| formula | symmetry | case | measured | functional | result |
|---|---|---|---|---|---|
| CdVO3 | Cmmm | - | CdVO3 (Pnma): volume 13.39 Å³/atom (diffraction) | DFT-PBEsol | atomic volume 16.0 Å³ per atom |
| Ba3PBi | P-6m2 | - | - | PBE+D3(BJ) | atomic volume 48.4 Å³ per atom |
| marcasite-type iron diselenide | - | +1% biaxial strain in the (010) plane | unstrained FeSe2 (Pnnm): volume 16.58 Å³/atom (diffraction) | LDA+U | atomic volume 16.1 Å³ per atom |
| aluminium arsenate | I-4 | - | - | DFT (LDA) | computed band gap 4.31 eV |